Calculated properties

Compound & Symmetry & System & Method & Remark & Highest Γ-point phonon frequency [cm-1] & measured \\
\hline
orthorhombic PtSiS & Pca2$_1$, #29 & - & r²SCAN & without LO-TO splitting & 452 & - \\
monoclinic zinc molybdenum oxide (ZnMoO$_4$) & P2/c, #13 & biaxially strained by -3% in the (100) plane & GGA-PBEsol & without LO-TO splitting & 866 & unstrained ZnMoO4 (P2/c): highest zone-centre phonon = 878 cm⁻¹ (powder, FT-Raman) \\
CaZrSi2O7 & C2 & - & r2SCAN+D3(BJ) & without LO-TO splitting & 1045 & - \\
rhombohedral In$_2$Ga$_3$NAs$_4$ & R3m, #160 & biaxially strained by +1% in the (0001) plane & GGA-PBEsol & without LO-TO splitting & 564 & - \\
InGaTe & P3m1 & +2% uniaxial strain along [0001] & GGA-PBEsol & without LO-TO splitting & 141 & - \\
Sb4S3SeTe2 & R3m & +1.8% shear strain between [11-20] and [1-100] & r2SCAN+D3(BJ) & without LO-TO splitting & 256 & - \\
tetragonal CaMg$_2$Ga$_2$ intermetallic & I4/mmm, #139 & - & PET-OMat-S (machine-learned potential) & without LO-TO splitting & 260 & - \\
L21 Co$_2$FeAl & - & biaxially strained by -1% in the (001) plane & r²SCAN & without LO-TO splitting & 369 & - \\
Ca8Zn3Ag & P422 & - & r²SCAN & without LO-TO splitting & 178 & - \\
cubic BAs & F$\bar{4}$3m, #216 & +3% [001] uniaxial strain, lateral dimensions fixed & HISS & without LO-TO splitting & 722 & unstrained BAs (zinc blende, F-43m): highest zone-centre phonon = 697.7 cm⁻¹ (single crystal, Raman spectroscopy) \\
tetragonal MgTiZn intermetallic & P4/nmm, #129 & - & N12 & without LO-TO splitting & 276 & - \\
Si3Ge7 & R3m & - & r²SCAN & without LO-TO splitting & 476 & - \\
trigonal CuAu$_2$PdIn intermetallic & P3m1, #156 & - & SevenNet-0 (machine-learned potential) & without LO-TO splitting & 190 & - \\
cubic KPF$_6$ & Fm$\bar{3}$m, #225 & - & GGA-PBEsol & without LO-TO splitting & 805 & - \\
monoclinic barium platinum phosphide (Ba$_4$PtP) & P2/m, #10 & biaxially strained by -1% in the (010) plane & GGA-PBEsol & without LO-TO splitting & 212 & - \\
monoclinic Rb$_2$ZrCl$_2$I$_4$ & C2/m, #12 & - & r²SCAN & without LO-TO splitting & 307 & - \\